{"formula": "cubic SrRuO₃", "case": "12 GPa", "xc": "PW91", "remark": "not the ground state", "magnetic moment [μB/atom]": 0.30, "measured": "SrRuO3 (orthorhombic perovskite, Pnma) at ambient pressure: saturation moment per atom 0.32 μB (single crystal, magnetization)"}
{"formula": "tetragonal Ba₂ZrPbO₆", "sg": "P4/mmm", "case": "+1% biaxial strain parallel to (110), zero out-of-plane strain", "xc": "PBE", "calculated minimum direct band gap [eV]": 1.463}
{"formula": "trigonal MoReS₂Se₂", "sg": "P3m1", "case": "1.5 GPa", "xc": "PBE+D3(BJ)", "D(E) averaged from about 0.2 eV below to about 0.2 eV above E_F [states/eV per atom]": 0.449}
{"formula": "orthorhombic BaSrSnTiO₆", "sg": "Pmm2", "xc": "PBE", "remark": "doubtful", "directional harmonic mean hole mass ⟨1/m_h*⟩⁻¹ [m_e]": 1.148}
{"formula": "cubic Cs₂NaBiI₆", "sg": "Fm3̄m", "case": "biaxially strained by -1.5% in the (111) plane", "xc": "PBE", "volume [Å3/atom]": 48.4}
{"formula": "cubic MnCoAgSn", "sg": "F4̄3m", "case": "-1.6% uniaxial deformation along [111]", "xc": "WC", "D(E) averaged from about 0.2 eV below to about 0.2 eV above E_F [states/eV per atom]": 0.793, "avg. Fermi velocity v_F [10⁵ m/s]": 3.716, "spin polarisation in the vicinity of the Fermi level [%]": -37.02, "largest single-site spin moment (m_max) [μB]": 3.385}
{"formula": "tetragonal CaCrO₄", "sg": "I4₁/amd", "case": "biaxially strained by +1.5% in the (001) plane", "xc": "revPBE", "volume [Å3/atom]": 15.1, "measured": "unstrained CaCrO4 (I41/amd): volume 13.89 Å³/atom (diffraction)"}
{"formula": "tetragonal AgAs₂", "sg": "I4/mcm", "xc": "LDA", "remark": "doubtful: it includes the strain energy of another functional's geometry", "relative energy E_rel (reference: Pnnm structure) [meV atom⁻¹]": 61.13}